Simulation summary

Within r2SCAN, CuNbN2 (R-3m) is found to have a net magnetic moment of 0.00 μB/atom.
trigonal Nb2 O4 V1 (P-3m1, No. 164) was studied in r2SCAN, where its formation energy equals -2.27 eV/atom.
Within a learned potential, on a structure that the potential relaxed and DFT didn't, Na4SiO4 (P1) is found to have a volume by a learned potential, on a structure that it relaxed and DFT didn't of 15.70 Å³ per atom, a formation energy by a learned potential, on a structure that it relaxed and DFT didn't of -2.274 eV per atom and an energy above rivals by a learned potential, on a structure that it relaxed and DFT didn't of 105 meV per atom. Measurements on Na4SiO4 (P-1) find a volume of 12.71 Å³/atom (diffraction) and a formation enthalpy of -2083 kJ/mol (298 K).
Ba2FeTiO6 (R-3m) was studied in r2SCAN+U, where its volume equals 13.4 Å³/atom.